Formula, Symmetry, System, Functional, Remark, Result, measured
Na2Si2Se5, #63, biaxially strained by -2.25% in the (100) plane, SCAN, -, calculated min. direct gap 2.737 eV, -
Pb2ScNbO6 (lead scandium niobate), #25, -, DFT-r2SCAN, -, atomic volume 13.9 Å^3/atom, -
TiSiO4, P2/c, at 16 GPa, DFT-PBEsol, -, longest O–X distance (X = first-shell neighbor) 1.911 angstrom; relative volume change -6.973 %, -
SnSc2SiO7, #8, -, MACE-MPA-0+D3(BJ) (machine-learned potential), -, atomic volume 13.0 Å^3/atom, -
Ge2BiSbTe5, #160, -, DFT (LDA), -, atomic volume 29.8 Å^3/atom, -
Co7GeSi, #156, -, PW91, -, density of electronic states g(E) within roughly 0.2 eV on either side of the Fermi level 1.103 states/eV per atom; spin polarisation in the vicinity of the Fermi level -58.39 %; largest local spin magnetic moment μ_spin 1.584 μB, -
Ti2NbHfSi4, #47, biaxially strained by -0.75% in the (100) plane, DFT-PBEsol, -, density of electronic states g(E) within roughly 0.2 eV on either side of the Fermi level 0.558 states/eV per atom; total energy per atom referenced to zero strain 1.269 meV atom⁻¹; average in-plane stress (tensile positive) -1.528 GPa, -
Hg2Zn5S6Se, R3m, -2.25% biaxial strain in the (0001) plane, DFT-PBE, -, out-of-plane strain ε⊥ for the (0001) orientation 1.520 %, -
cubic potassium hexachlorostannate, -, uniaxial strain ε = -1% along [111], SCAN, -, calculated VBM–CBM gap 2.92 eV, -
ordered Ta0.5Nb0.5C, #123, -, DFT-PBEsol, -, density of electronic states g(E) within roughly 0.2 eV on either side of the Fermi level 0.329 states/eV per atom; mean Fermi velocity ⟨vF⟩ 8.751 10⁵ m/s; Voigt–Reuss–Hill shear modulus 226.6 GPa; modulus of elasticity (Hill average) 554.3 GPa; C11 623.1 GPa; C12 243.3 GPa, -
TaTe4 (tantalum tetratelluride), #124, -, DFT-r2SCAN, -, atomic volume 30.4 Å^3/atom, TaTe4 (P4cc): volume = 28.89 Å³/atom (diffraction)
In2Sc2YN5, #166, biaxially strained by -1% in the (11-20) plane, DFT-PBEsol, doubtful, electron effective mass 0.57 mₑ, -
ScBN2, #187, lattice fixed to that of AlBN2, rev-vdW-DF2, -, average nearest-neighbor distance ⟨dNN⟩ 1.660 angstrom; Sc-site bond length averaged over the 3 nearest neighbours 1.660 angstrom, -
Pd4SnTe5Se5, #156, -, rev-vdW-DF2, -, atomic volume 23.3 Å^3/atom, -
PbSi2CGe2, #156, -, r²SCAN+rVV10, -, density of electronic states g(E) within roughly 0.2 eV on either side of the Fermi level 0.281 states/eV per atom, -
Ga3PSb2, #119, lattice fixed to that of In3PSb2, DFT-r2SCAN, without LO-TO splitting, maximum zone-center phonon frequency (no LO-TO splitting) 255 cm^-1, -
CdZnMg4O6, #6, "ε_biax = +1% in the (001) plane, all other strains zero", DFT-r2SCAN, -, total energy per atom referenced to zero strain 2.361 meV atom⁻¹; average in-plane stress (tensile positive) 3.779 GPa, -
Sn2SrAs2, #166, -, DFT-PBEsol, -, unit cell dimension a 4.219 angstrom; c lattice constant 26.39 angstrom; crystal density 5.814 g cm⁻³; average nearest-neighbor distance ⟨dNN⟩ 2.853 angstrom; shortest Sn nearest-neighbour distance 2.787 angstrom; longest Sn–X distance (X = first-shell neighbor) 2.787 angstrom, "a = 4.201, c = 26.715 Å (295 K, powder X-ray diffraction)"
cubic silicon nitride, -, biaxially strained by -1% in the (001) plane, DFT-PBE, -, calculated VBM–CBM gap 3.31 eV, "unstrained Si3N4 (cubic spinel, Fd-3m): band gap = 4.8 eV (powder, soft X-ray absorption and emission spectroscopy)"
ordered Hf0.5Ti0.5I4, #3, -, DFT-PBE, -, calculated min. direct gap 1.103 eV, -
NiCl2 (nickel(II) chloride), #164, -, MACE-MPA-0 (machine-learned potential), doubtful: it includes the strain energy of another functional's geometry, enthalpy of formation -0.68 eV per atom, NiCl2 (R-3m): formation enthalpy = -75 kcal/mol (298 K)
ordered AlAs0.25Sb0.75, #38, -, DFT-PBEsol, -, calculated min. direct gap 0.450 eV, -
La4C2N5, C2/m, -, DFT-PBE, -, atomic volume 14.8 Å^3/atom, -
MoWS4, C2/m, +0.5% biaxial strain in the (100) plane, PBE+D3(BJ), -, longest S–X distance (X = first-shell neighbor) 2.410 angstrom; out-of-plane strain ε⊥ for the (100) orientation -0.162 %, -